Simulation summary

ordered Cd0.75Hg0.25Te in R3m; HSE06; a-axis lattice constant: 4.642 angstrom; unit-cell parameter c: 45.45 angstrom; mass density: 6.157 g/cm³; mean nearest-neighbour (NN) spacing: 2.841 angstrom; shortest Te–neighbor distance in the first coordination shell: 2.840 angstrom; longest Te–X distance (X = first-shell neighbor): 2.846 angstrom
Se5S3 in P1, under an applied pressure of 2 GPa; HSE06+D3; a-axis lattice constant: 5.253 angstrom; unit-cell parameter b: 6.744 angstrom; unit-cell parameter c: 6.742 angstrom; mass density: 4.018 g/cm³; mean nearest-neighbour (NN) spacing: 2.159 angstrom; shortest S–neighbor distance in the first coordination shell: 2.123 angstrom
HfSnS2Te2 in P3m1, +3% uniaxial strain along [11-20]; r2SCAN+D3(BJ); a-axis lattice constant: 3.837 angstrom; mass density: 6.150 g/cm³; mean nearest-neighbour (NN) spacing: 2.676 angstrom; shortest S–neighbor distance in the first coordination shell: 2.543 angstrom; longest S–X distance (X = first-shell neighbor): 2.665 angstrom; average transverse strain: -0.845 %
SrPbF6 (strontium hexafluoroplumbate) in R-3; r2SCAN; a-axis lattice constant: 7.170 angstrom; unit-cell parameter c: 7.299 angstrom; mass density: 6.267 g/cm³; mean nearest-neighbour (NN) spacing: 2.154 angstrom
InAsO4 in Cmcm; HSE06; a-axis lattice constant: 5.574 angstrom; unit-cell parameter b: 8.291 angstrom; unit-cell parameter c: 6.882 angstrom; mass density: 5.299 g/cm³; mean nearest-neighbour (NN) spacing: 1.746 angstrom
Al3PAs2 in I-4m2, +2% biaxial strain in the (001) plane; r2SCAN; a-axis lattice constant: 4.046 angstrom; unit-cell parameter c: 16.47 angstrom; mass density: 3.223 g/cm³; mean nearest-neighbour (NN) spacing: 2.436 angstrom; shortest As–neighbor distance in the first coordination shell: 2.463 angstrom; longest As–X distance (X = first-shell neighbor): 2.464 angstrom
InAl2NAs2 in Cm, under an applied pressure of 4 GPa; r2SCAN; a-axis lattice constant: 12.54 angstrom; unit-cell parameter b: 3.691 angstrom; unit-cell parameter c: 5.238 angstrom; mass density: 4.960 g/cm³; mean nearest-neighbour (NN) spacing: 2.129 angstrom; shortest N–neighbor distance in the first coordination shell: 1.873 angstrom
In4SeS3 in Cm, -1% biaxial strain in the (100) plane; r2SCAN+D3(BJ); a-axis lattice constant: 16.76 angstrom; unit-cell parameter b: 3.877 angstrom; unit-cell parameter c: 6.709 angstrom; mass density: 4.878 g/cm³; mean nearest-neighbour (NN) spacing: 2.531 angstrom; shortest S–neighbor distance in the first coordination shell: 2.512 angstrom
Sr2OIBr in Ima2, under biaxial strain of -0.75% in the (100) plane; r2SCAN; a-axis lattice constant: 6.403 angstrom; unit-cell parameter b: 12.41 angstrom; unit-cell parameter c: 7.535 angstrom; mass density: 4.415 g/cm³; mean nearest-neighbour (NN) spacing: 2.714 angstrom; shortest Br–neighbor distance in the first coordination shell: 3.145 angstrom
PbO in I4/m; r2SCAN+rVV10; a-axis lattice constant: 10.19 angstrom; unit-cell parameter c: 3.454 angstrom; mass density: 8.261 g/cm³; mean nearest-neighbour (NN) spacing: 2.222 angstrom; shortest O–neighbor distance in the first coordination shell: 2.222 angstrom; longest O–X distance (X = first-shell neighbor): 2.232 angstrom [expt.: PbO (phase not stated): density 9.5 g/cm³ (293 K)]
MoRuCoSi3 in Pmm2; r2SCAN; a-axis lattice constant: 3.853 angstrom; unit-cell parameter b: 3.954 angstrom; unit-cell parameter c: 5.715 angstrom; mass density: 6.489 g/cm³; mean nearest-neighbour (NN) spacing: 2.379 angstrom; Co–neighbour distance averaged over the 8 closest atoms: 2.369 angstrom
ZnIn2S2Se2 in P1; HSE06; a-axis lattice constant: 5.630 angstrom; unit-cell parameter b: 5.672 angstrom; unit-cell parameter c: 6.941 angstrom; mass density: 4.692 g/cm³; mean nearest-neighbour (NN) spacing: 2.432 angstrom; shortest Se–neighbor distance in the first coordination shell: 2.483 angstrom
D022 VNi3; r2SCAN; a-axis lattice constant: 3.490 angstrom; unit-cell parameter c: 7.130 angstrom; mass density: 8.682 g/cm³; mean nearest-neighbour (NN) spacing: 2.468 angstrom; shortest Ni–neighbor distance in the first coordination shell: 2.468 angstrom; longest Ni–X distance (X = first-shell neighbor): 2.494 angstrom [expt.: a = 3.542, c = 7.173 Å (D022)]
CaMgO2 (calcium magnesium oxide) in Pmmn; r2SCAN; a-axis lattice constant: 3.148 angstrom; unit-cell parameter b: 4.599 angstrom; unit-cell parameter c: 6.398 angstrom; mass density: 3.456 g/cm³; mean nearest-neighbour (NN) spacing: 2.174 angstrom; shortest Ca–neighbor distance in the first coordination shell: 2.301 angstrom
Al3P2Sb in P3m1, uniaxial strain ε = -1.6% along [11-20]; r2SCAN; a-axis lattice constant: 4.027 angstrom; unit-cell parameter c: 9.950 angstrom; mass density: 3.178 g/cm³; mean nearest-neighbour (NN) spacing: 2.410 angstrom; shortest Sb–neighbor distance in the first coordination shell: 2.561 angstrom; longest Sb–X distance (X = first-shell neighbor): 2.653 angstrom
α-bismuth(III) oxide, under biaxial strain of -0.8% in the (001) plane; r2SCAN; a-axis lattice constant: 5.821 angstrom; unit-cell parameter b: 8.158 angstrom; unit-cell parameter c: 7.526 angstrom; mass density: 9.378 g/cm³; mean nearest-neighbour (NN) spacing: 2.150 angstrom; shortest Bi–neighbor distance in the first coordination shell: 2.127 angstrom [expt.: Bi2O3 (monoclinic alpha, P21/c): a = 5.849, b = 8.166, c = 7.51 Å (P21/c setting, on the paper's own axes); unstrained Bi2O3 (monoclinic, P21/c): density 9.04 g/cm³]
Nb6PtAg in Pm-3; r2SCAN; a-axis lattice constant: 5.195 angstrom; mass density: 10.19 g/cm³; mean nearest-neighbour (NN) spacing: 2.637 angstrom
ordered Cd0.25Zn0.75WO4 in P2; PBEsol; a-axis lattice constant: 6.800 angstrom; unit-cell parameter b: 5.775 angstrom; unit-cell parameter c: 6.913 angstrom; mass density: 7.958 g/cm³; mean nearest-neighbour (NN) spacing: 1.878 angstrom; angle between the a and c axes of the conventional cell: 92.48 °
LaTaO4 (lanthanum tantalate) in Cmc2_1; HSE06; a-axis lattice constant: 3.940 angstrom; unit-cell parameter b: 14.80 angstrom; unit-cell parameter c: 5.637 angstrom; mass density: 7.758 g/cm³; mean nearest-neighbour (NN) spacing: 2.019 angstrom [expt.: a = 3.946, b = 14.706, c = 5.664 Å (diffraction, on the paper's own axes)]
ordered Ga0.25Al0.75P0.25As0.75 in R3m; r2SCAN; a-axis lattice constant: 3.976 angstrom; unit-cell parameter c: 38.97 angstrom; mass density: 3.795 g/cm³; mean nearest-neighbour (NN) spacing: 2.421 angstrom
TaN in P63/mmc; r2SCAN; a-axis lattice constant: 2.948 angstrom; unit-cell parameter c: 5.631 angstrom; mass density: 15.28 g/cm³; mean nearest-neighbour (NN) spacing: 2.209 angstrom; Ta–neighbour distance averaged over the 6 closest atoms: 2.209 angstrom [expt.: a = 3.048, c = 4.918 Å (diffraction); TaN (hexagonal): density 14.34 g/cm³ (X-ray)]
Mg2TaN3 in Cmc2_1; r2SCAN; a-axis lattice constant: 10.12 angstrom; unit-cell parameter b: 5.941 angstrom; unit-cell parameter c: 5.257 angstrom; mass density: 5.705 g/cm³; mean nearest-neighbour (NN) spacing: 1.974 angstrom; Ta–neighbour distance averaged over the 4 closest atoms: 1.947 angstrom
K3ClBr2 in P-3m1, under an applied pressure of 0.5 GPa; r2SCAN; a-axis lattice constant: 4.555 angstrom; unit-cell parameter c: 11.16 angstrom; mass density: 2.587 g/cm³; mean nearest-neighbour (NN) spacing: 3.205 angstrom
antifluorite lithium telluride; r2SCAN; a-axis lattice constant: 6.512 angstrom; mass density: 3.403 g/cm³; mean nearest-neighbour (NN) spacing: 2.820 angstrom; shortest Li–neighbor distance in the first coordination shell: 2.820 angstrom; longest Li–X distance (X = first-shell neighbor): 2.820 angstrom [expt.: a = 6.517 Å, density 3.39 g/cm³ (fluorite, X-ray)]
K2ZrWO6 in Fm-3m; r2SCAN; a-axis lattice constant: 8.072 angstrom; mass density: 5.673 g/cm³; mean nearest-neighbour (NN) spacing: 2.134 angstrom
Ag2CdSnTe4 in I-42m; r2SCAN; a-axis lattice constant: 6.458 angstrom; unit-cell parameter c: 13.03 angstrom; mass density: 5.850 g/cm³; mean nearest-neighbour (NN) spacing: 2.792 angstrom
Tl2BaSn2Te4 in C2/m; r2SCAN; a-axis lattice constant: 18.57 angstrom; unit-cell parameter b: 4.485 angstrom; unit-cell parameter c: 9.029 angstrom; mass density: 6.431 g/cm³; mean nearest-neighbour (NN) spacing: 3.090 angstrom; angle between the a and c axes of the conventional cell: 117.3 °
MgZnS2 in I-42d; r2SCAN; a-axis lattice constant: 5.538 angstrom; unit-cell parameter c: 11.01 angstrom; mass density: 3.026 g/cm³; mean nearest-neighbour (NN) spacing: 2.369 angstrom; shortest Zn–neighbor distance in the first coordination shell: 2.345 angstrom; longest Zn–X distance (X = first-shell neighbor): 2.345 angstrom
HfW2O8 (hafnium tungstate) in P-3m1; HSE06+D3; a-axis lattice constant: 5.844 angstrom; mass density: 6.115 g/cm³; mean nearest-neighbour (NN) spacing: 1.790 angstrom; shortest W–neighbor distance in the first coordination shell: 1.720 angstrom; longest W–X distance (X = first-shell neighbor): 1.793 angstrom
GaSnSb in P-3m1, uniaxial strain ε = +3% along [1-100]; r2SCAN; a-axis lattice constant: 4.555 angstrom; unit-cell parameter c: 10.83 angstrom; mass density: 5.398 g/cm³; mean nearest-neighbour (NN) spacing: 2.661 angstrom; shortest Sb–neighbor distance in the first coordination shell: 2.731 angstrom; longest Sb–X distance (X = first-shell neighbor): 2.828 angstrom
LaAu3Ge in Cm; PBEsol; a-axis lattice constant: 7.279 angstrom; unit-cell parameter b: 6.481 angstrom; unit-cell parameter c: 5.368 angstrom; mass density: 12.75 g/cm³; mean nearest-neighbour (NN) spacing: 2.653 angstrom; angle between the a and c axes of the conventional cell: 124.4 °
AgGeSeS2 in C2/m; rVV10; a-axis lattice constant: 13.29 angstrom; unit-cell parameter b: 3.640 angstrom; unit-cell parameter c: 9.852 angstrom; mass density: 4.515 g/cm³; mean nearest-neighbour (NN) spacing: 2.355 angstrom; angle between the a and c axes of the conventional cell: 92.98 °